DFT results

PBEsol run on Cs2NiF5 [P4/mmm, No. 123], -3.6% strain applied along the [001] axis finished: volume = 20.2 Å3/atom
PBEsol run on BiIn [P4/mmm, No. 123] finished: volume = 28.7 Å3/atom [experiment: BiIn (P4/nmm): volume = 29.88 Å³/atom (diffraction)]